First-principles data

formula & space group & system & experiment & functional & result \\
\hline
tetragonal Y$_{4}$SiSe$_{3}$ & I4/mmm & - & - & DFT (PBEsol) & cell volume per atom 23.3 Å3/atom \\
rhombohedral bismuth(III) selenide & R$\bar{3}$m & pressure: 2 GPa & - & r2SCAN meta-GGA & N(E) within ~0.2 eV of E$_{F}$ 0.174 states/eV per atom \\
monoclinic WSn$_{2}$S$_{6}$ & C2/m & - & - & DFT-LDA & N(E) within ~0.2 eV of E$_{F}$ 0.525 states/eV per atom \\
triclinic C$_{15}$H$_{15}$N$_{3}$O$_{2}$ & P$\bar{1}$ & - & a = 8.252, b = 8.511, c = 11.23 Å (single crystal, 120 K, single-crystal X-ray diffraction, on the paper's own axes) & rVV10 & length of lattice vector a 8.144 Å; b-axis length 8.332 Å; lattice parameter c 11.07 Å; crystal density 1.411 g cm⁻³; mean distance to the closest neighbouring atom 1.149 Å; distance from hydrogen to the closest atom in its first coordination shell 1.032 Å \\